Crystal & Symmetry & Case & experimental value & Method & Remark & Result \\
\hline
CaMn2PAs & P3m1 & - & - & LDA & - & net magnetic moment μ 0.66 μB/atom \\
Al5GaSb6 & Cm, #8 & (010) slab, 19.8 Å thick film & - & vdW-DF2 & - & electron affinity 3.87 eV \\
SbAsS3 & Pmn21 & - & - & PET-MAD-S 1.6+D3(BJ) (machine-learned potential) & doubtful: the cell and its end members may not have kept one structure & alloy formation enthalpy from the Pnma parent compounds Sb2S3 and As2S3 14.54 meV per atom \\
Co2Cu2Al & I4/mmm, #139 & (001) slab, 21.9 Å thick film & - & EAM (force field) & - & surface formation energy 1.57 J/m² \\
ordered W0.5Mo0.5S1.5Te0.5 & Pmn2_1, #31 & sheet, 2 layers thick & - & HSE06@PBE & - & computed lowest direct bandgap 1.381 eV \\
β-HgS & F-43m & (110) surface, 6.2 Å film & HgS (phase not stated): ionisation energy = 5.9 eV (photoelectric threshold) & PBEsol & - & ionization energy 5.53 eV \\
Ta3Mo2C5 & C2/m, #12 & Nb replacing Ta (Nb_{Ta}) (site 1 of 2), sublattice concentration 1/9 & - & PBE & doubtful: the cells may differ in a second way, such as a distortion that only some of them made, so their differences needn't come from the stated change & average DOS within approximately ±0.4 eV of the Fermi level 0.376 states/eV per atom \\
alpha-germanium selenide & Pnma, #62 & sheet, 4 layers thick & GeSe (Pnma): band gap = 1.26 eV (nanostructure, 4 layers, diffuse reflectance) & HSE06@PBE & - & computed energy band gap 1.30 eV \\
β-tin nitride & - & - & Sn3N4 (γ, spinel, Fd-3m): band gap = 1.55 eV & HSE06@PBE & - & computed energy band gap 1.29 eV \\
InAl2P3 & Imm2, #44 & (100) slab, 7.9 Å thick film & - & r2SCAN & - & avg. NN distance r_NN 2.365 Å; z_max − z_min of the slab's atomic positions 6.459 Å; minimum nearest-neighbour distance 2.313 Å \\
ordered Sn0.5Ge0.5O2 & I-4m2, #119 & - & - & r2SCAN & - & enthalpy of formation -1.74 eV per atom \\
ordered Sn0.5Ge0.5 & P2_1/m, #11 & (010) slab, hydrogen-terminated film, 4.4 Å thick & - & PBE & - & computed energy band gap 1.40 eV \\